[SevenNet-0 (machine-learned potential)] Mg2AuCd (Fm-3m, #225): atomic volume = 19.3 Å3/atom
[PET-MAD-S 1.6 (machine-learned potential)] rock salt AgCl, initially P21/m: atomic volume = 21.4 Å3/atom; vs measured: volume = 21.33 Å³/atom (diffraction)
[DFT-PBEsol] TaNbSi2 (Immm, #71): density of states within about 0.2 eV of the Fermi energy = 0.469 states/eV per atom, mean Fermi velocity ⟨v_F⟩ = 7.517 10⁵ m/s, G_Hill = 86.50 GPa, E_Hill = 224.6 GPa, Poisson's ratio (Voigt–Reuss–Hill average) = 0.298, longitudinal wave velocity of the polycrystalline aggregate = 5.812 km/s
[DFT-PBE] CaPd2P2 (I4/mmm): atomic volume = 17.0 Å3/atom
[DFT-r2SCAN] Sc4InN5 (R-3m, #166), (0001) biaxial strain, ε = +2%: CBM effective mass = 0.43 m_0
[DFT-PBEsol] MgGeO2 (P4/nmm, #129) (remark: doubtful: it includes the strain energy of another functional's geometry): formation enthalpy = -1.65 eV atom⁻¹
[r2SCAN+rVV10] fluorite-type CoSi2 (Fm-3m, #225) (remark: without LO-TO splitting): maximum zone-center phonon frequency (no LO-TO splitting) = 355 1/cm
[r2SCAN+D3(BJ)] Mo2SeTe3 (P21/m, #11): shortest Mo nearest-neighbour distance = 2.509 angstrom, largest Mo–ligand distance in the first coordination shell = 2.862 angstrom